First-principles data

CoPtGeSi (Pm, no. 6); r2SCAN; ΔHf: -0.40 eV per atom
α-Bi2Se3, 2D slab, N = 2 layers; HSE06; calculated E_gap: 0.91 eV; vs observed: Bi2Se3 (tetradymite-type layered, R-3m): optical gap 0.58 eV (few layers, film, 4 layers, optical absorption)
cubic Laves phase SrPt2, Va_Sr⁰, 24-site supercell; TPSS; density of electronic states g(E) within roughly 0.4 eV on either side of the Fermi level: 0.509 states/eV per atom
NbMoCo2Si2 (Pmn21, no. 31); PBE; cell volume per atom: 13.0 Å³ per atom
GaB2N2As (Cm), (010) surface, 6.0 Å film; LDA (remark: doubtful: the cells may differ in a second way, such as a distortion that only some of them made, so their differences needn't come from the stated change); ionization energy: 5.52 eV
Hf3ZrCN3 (R3m, no. 160), Va_N⁰ (site 1 of 3), 32-site supercell; PBE; density of electronic states g(E) within roughly 0.4 eV on either side of the Fermi level: 0.288 states/eV per atom
BaSrHf2O6 (Cmmm, no. 65); MACE-MPA-0 (machine-learned potential); ΔHf: -3.52 eV per atom
InGaAl2N4 (P3m1, no. 156), (11-20) facet, t_film = 8.1 Å; MACE-MPA-0 (machine-learned potential); surface energy per unit area: 1.47 J m⁻²
CoAg (P-6m2, no. 187), (11-20) facet, t_film = 9.3 Å; LDA; density of electronic states g(E) within roughly 0.2 eV on either side of the Fermi level: 1.262 states/eV per atom; largest on-site spin moment: 1.748 μB
Mg4CdSe5 (Cm), neutral Cd-on-Mg antisite (site 3 of 4), 30-atom cell; r2SCAN; average nearest-neighbor outward relaxation at the defect site: 0.077 angstrom; maximum host-atom displacement Δr_max: 0.085 angstrom
ordered CaSe0.5Te0.5 (R-3m, no. 166), (11-20) facet, t_film = 6.5 Å; PBE; surface energy per unit area: 0.71 J m⁻²
Au2S3 (Fdd2, no. 43), (010) facet, t_film = 7.2 Å; HSE06@PBE; calculated lowest direct bandgap: 1.154 eV
H4FeO2Cl2 (C2/m), neutral H vacancy, 36-atom cell; PBE; net spin magnetic moment per cell: 17 μB
In2Al2As2PSb (Amm2, no. 38); PBEsol (remark: doubtful: the gap is so narrow that the bands may be inverted); harmonic mean of the directional hole effective masses: 0.088 m_0
CoNiSi4 (C2/m, no. 12), (100) facet, t_film = 12.3 Å; PBEsol; surface energy per unit area: 1.55 J m⁻²
PdNiAu2 (P4/mmm, no. 123); EAM (force field); lowest zone-center optical phonon frequency (negative if imaginary): 68.77 cm-1
anti-CdI2-type Ti2O (P-3m1); LDA; density of electronic states g(E) within roughly 0.2 eV on either side of the Fermi level: 0.357 states/eV per atom; mean Fermi speed: 3.653 10⁵ m/s
Al4Hf3C6 (R-3m, no. 166), Va_Hf⁰ (site 2 of 2), 52-atom simulation cell, with respect to the elemental phases; PBEsol; ΔEf: 9.81 eV
alpha-GeSe (Pnma), sheet, 1 layer; LDA; calculated E_gap: 1.08 eV; vs observed: GeSe (Pnma): band gap 1.26 eV (nanostructure, 4 layers, diffuse reflectance)
RhCuAl4 (I422, no. 97), (100) facet, t_film = 12.1 Å; PET-OMAD-S (machine-learned potential); surface energy per unit area: 1.67 J m⁻²
AlBAs2 (R3m), (11-20) surface, 9.3 Å film; PBE+D3(BJ); ionization energy: 4.92 eV
ordered Ge0.5Si2.5N4 (Pm, no. 6), Sb_Si (site 5 of 5), 20% Sb substitution; PBEsol; lattice parameter along the a axis: 7.757 angstrom; lattice parameter b: 3.001 angstrom; cell length c: 7.713 angstrom; mean dopant–neighbour distance over the 4 closest atoms: 2.070 angstrom; per-atom volume change ΔV/V0: 6.679 %
B4N3P (Cm), (010) surface, 5.4 Å film; PBEsol; ionization energy: 5.71 eV
In (P63/mmc, no. 194), (10-10) facet, t_film = 14.5 Å; revPBE+D3(BJ); surface energy per unit area: 0.66 J m⁻²; vs observed: In (I4/mmm): mean surface energy 0.63 J/m² (generally measured just below the melting point)
HfTi2N3 (P-3m1, no. 164), Va_Hf⁰, 24-site supercell; PBEsol; density of electronic states g(E) within roughly 0.4 eV on either side of the Fermi level: 0.343 states/eV per atom
ordered Bi2S1.5Se1.5 (C2/m, no. 12), 2D slab, thickness 1 layer; r2SCAN+D3(BJ); CBM depth below vacuum: 5.07 eV
zinc blende CdO, (110) facet, t_film = 9.0 Å; PBE+D3; CBM depth below vacuum: 4.98 eV
ordered Ga0.5Al0.5Sb (R3m, no. 160), (11-20) facet, t_film = 4.3 Å; LDA; calculated E_gap: 1.15 eV
HfC (P63/mmc, no. 194), Al_Hf, 1 in every 16 substituted; LDA; density of electronic states g(E) within roughly 0.4 eV on either side of the Fermi level: 0.133 states/eV per atom
ZrO2 (P42/nmc), Ta substituting for Zr, 25% Ta; PBEsol; lattice parameter along the a axis: 3.583 angstrom; cell length c: 5.139 angstrom; mean dopant–neighbour distance over the 4 closest atoms: 1.984 angstrom; per-atom volume change ΔV/V0: -0.943 %
ordered AlP0.75As0.25 (R3m, no. 160), Ge_As, 1 in every 4 substituted; PBE+D3(BJ); calculated maximum bandgap in the neighbourhood of the Fermi energy: 0.647 eV; calculated occupied-unoccupied gap: 0.000 eV
CuPt-ordered GaAlAs2 (R3m), (11-20) surface, 4.1 Å film; LDA; CBM depth below vacuum: 3.97 eV